Simulation summary

compound; symmetry; case; theory; remark; result; lab value
CdCN2; R-3m, #166; -; LMBJ; -; "calculated max. energy gap near E_F 4.125 eV; calculated highest occupied to lowest unoccupied eigenvalue gap 4.125 eV"; -
MnFe5Co6; Immm, #71; point defect B_i[0], 24-atom cell, from the pure elements; r2SCAN+rVV10; doubtful: it includes the strain energy of another functional's geometry; defect formation enthalpy ΔH_f 2.0 eV; -
BaPb3O4; Pm, #6; -; rSCAN; doubtful: it includes the strain energy of another functional's geometry; formation energy per atom -1.6 eV atom⁻¹; -
ScPdAg(1 1 0); I4mm, #107; 9.7 Å film; HSE06; doubtful: it includes the strain energy of another functional's geometry; surface energy σ 1.1 J/m²; -
kagome metal KV3Sb5; -; point defect Vac_Sb[0] (6-fold site), 27-atom cell, from the pure elements; mBEEF; doubtful: it includes the strain energy of another functional's geometry; defect formation enthalpy ΔH_f 3.3 eV; -
La2ZnRhO6; P2_1/c, #14; -; PBEsol; -; "DOS near E_F (about ±0.4 eV) 0.530 states/eV per atom; spin polarization near E_F -33.16 %; highest spin moment of any atom 0.482 μB"; -
TaAu2Cu(1 1 0); P4/mmm, #123; 6.2 Å film; r2SCAN; -; calculated E_g 0.0 eV; -
Y4Zr4BiSb3; Amm2, #38; -; r2SCAN; -; "DOS near E_F (about ±0.4 eV) 0.898 states/eV per atom; energy of mixing ΔE_mix (reference states: YZrSb and YZrBi, both in space group I4/mmm) 1.192 meV atom⁻¹"; -
chalcopyrite CdSiAs2; I-42d, #122; point defect Tl_Cd, 1 in 8; HSE06; doubtful: it includes the strain energy of another functional's geometry; substitution energy 1.5 eV; -
anti-CdCl2-type Cs2O(11-20); R-3m, #166; 8.3 Å film; PBEsol; -; calculated lowest direct bandgap 0.926 eV; bulk Cs2O (R-3m): smallest direct gap 2.2 eV (powder, 4.2 K, optical absorption)
Pd6CuZn2; Fmmm, #69; -; PET-OMAD-S (machine-learned potential); -; "Hill-averaged shear modulus G_H 53.31 GPa; aggregate Young's modulus Y (VRH) 145.0 GPa; Poisson's ratio ν_H in the Hill approximation 0.360; polycrystalline longitudinal elastic wave velocity v_l 4.682 km/s; S-wave velocity of the polycrystalline material 2.188 km/s; Debye temperature from elastic wave velocities 305.8 K"; -
CmAs; -; (001) slab, about 12 Å thick; r2SCAN; -; "DOS near E_F (about ±0.2 eV) 0.089 states/eV per atom; spin polarization near E_F 82.36 %; highest spin moment of any atom 6.588 μB"; -
SrPt3Si2; P6_3/mmc, #194; point defect Si_Pt[0] (12-fold site), 36-atom cell, from the pure elements; MACE-MPA-0 (machine-learned potential); -; defect formation enthalpy ΔH_f 1.3 eV; -
Na3Ca2TaO6; Fddd, #70; -; HSEsol; -; calculated E_g 5.9 eV; -
ZrTiC2; R-3m; -; r2SCAN; -; "a-axis lattice constant 3.209 Å; cell length c 15.63 Å; density ρ 5.828 g/cm^3; average nearest-neighbor distance ⟨d_NN⟩ 2.242 Å; shortest nearest-neighbor distance 2.219 Å"; -
InNbO3; -; neutral In vacancy in a sheet, 30-atom cell; r2SCAN+rVV10; doubtful; conduction band minimum below the vacuum level 4.8 eV; -